Simulation summary

PET-OMat-S (machine-learned potential) predicts that Au4In7Bi (space group Amm2) (+2.4% biaxial strain in the (100) plane) has an average volume per atom of 26.1 Å^3/atom.
PET-MAD-S 1.6 (machine-learned potential) predicts that ScSbGe$_2$Te$_2$ (space group P4mm) (-1% (001) biaxial strain) has an average volume per atom of 23.9 Å^3/atom.
MACE-MPA-0 (machine-learned potential) predicts that CdS (space group P63mc) has an average volume per atom of 26.3 Å^3/atom. As measured, CdS (F-43m) has a volume of 24.81 Å³/atom (diffraction).
r²SCAN gives NiAuSn8 (space group C222) (-2% biaxial strain in the (001) plane) an average volume per atom of 23.4 Å^3/atom.